DFT results

compound	space group	system	functional	remark	result	experiment
F9 K1 Mn1 Zn3	P-6c2	-	r2SCAN meta-GGA	-	magnetic moment per atom 0.36 μ_B/atom	-
GeSi5	Pmma	at 1.5 GPa	r2SCAN meta-GGA	-	V/N 20.3 Å^3/atom	-
Bi1 Cu6 Zn1	Pmm2	-	DFT-LDA	-	computed bandgap 0.00 eV	-
Mo1 Se1 Te3 Ti1	-	atomically thin sheet, at the lattice parameters of WMoSeTe3	DFT-LDA	-	electronic DOS in a window of about ±0.2 eV centered on the Fermi energy 0.757 states/eV per atom	-
S1 Se1 Zn2	P3m1	under 1.5 GPa pressure	DFT (PBEsol)	-	ΔV/V -1.989 %	-
Mn1 Pd2	Pnma	ε_biax = -1% in the (001) plane	DFT (PBEsol)	-	cell parameter a 5.344 angstrom; unit-cell parameter b 3.890 angstrom; cell parameter along the c axis 8.107 angstrom; volumetric mass density 10.55 g/cc; mean nearest-neighbour (NN) spacing 2.646 angstrom; smallest first-neighbour distance of manganese 2.636 angstrom	-
PdNb2Te6	-	sheet, +1.5% biaxial strain in its plane	r2SCAN+rVV10	-	electronic DOS in a window of about ±0.2 eV centered on the Fermi energy 0.276 states/eV per atom	-
Lu1 O3 Sc1	R3m	-1.5% axial strain in the [0001] direction	DFT (PBEsol)	-	V/N 12.7 Å^3/atom	-
Hg2 Pb2 S3 Se1	R3m	-	DFT (PBE)	-	ΔEf -0.25 eV atom⁻¹	-
Cr1 Sn1 Te3	-	atomically thin sheet	DFT-LDA	-	magnetic moment per atom 0.60 μ_B/atom	-
Al3NP2	P3m1	-1.5% biaxial strain in the (0001) plane	DFT (PBE)	-	lowest zone-center optical phonon frequency (negative if imaginary) 90.94 cm⁻¹	-
Al2 N1 P1	R3m	-	PBE+D3	-	G_VRH 57.67 GPa; polycrystalline Young's modulus (Hill) 147.7 GPa; elastic stiffness c11 185.0 GPa; elastic stiffness c12 69.63 GPa; elastic stiffness c13 56.64 GPa; elastic stiffness c33 284.2 GPa	-
Al5 As3 P1 Sb1	Imm2	ε_biax = +2.4% in the (001) plane	DFT (PBE)	-	elastic strain energy 8.472 meV/atom; average in-plane stress (tensile positive) 2.300 GPa	-
C1 N3 Ru3 Ti1	P3m1	at the lattice parameters of TiMo3CN3	DFT (PBE)	-	mean nearest-neighbour (NN) spacing 2.017 angstrom; average Ru-site bond length (6 nearest neighbors) 2.207 angstrom	-
GdTaO4	P2/c	-	DFT (PBE)	-	magnetic moment per atom 1.17 μ_B/atom	GdTaO4 (C2/c): saturation moment per atom = 1.147 μB (powder, saturating magnetisation at 2 K and 9 T)
SnGe	P63/mmc	-	WC	-	V/N 24.5 Å^3/atom	-
Al1 Ga4 In2 O12 Sc1	P1	-	HSEsol	-	computed Eg^dir 3.800 eV	-
RuCuHg2	P4/mmm	-	BLYP	-	magnetic moment per atom 0.24 μ_B/atom	-
O3 Sn1 Zr1	Pm-3m	at the lattice parameters of PbZrO3	DFT-LDA	-	computed bandgap 1.73 eV	-
Cd4 Se3 Te1	P-43m	at the lattice parameters of Hg4TeSe3	PET-OMAD-S (machine-learned potential)	without LO-TO splitting	highest optical phonon frequency at Γ 169 cm⁻¹	-
C5 Si4 Sn1	R3m	-	DFT-LDA	-	V/N 11.2 Å^3/atom	-
WSe2	-	sheet, on the lattice of WS2	r2SCAN meta-GGA	-	E_vac − E_VBM 5.18 eV	-
C2 Nb1 Ta1	Pmm2	at the lattice parameters of TaNbN2	DFT (PBEsol)	without LO-TO splitting	highest optical phonon frequency at Γ 630 cm⁻¹	-
Fe2Co3Ni3	Pmmm	+1.5% biaxial strain in the (001) plane	DFT (PBE)	-	V/N 11.2 Å^3/atom	-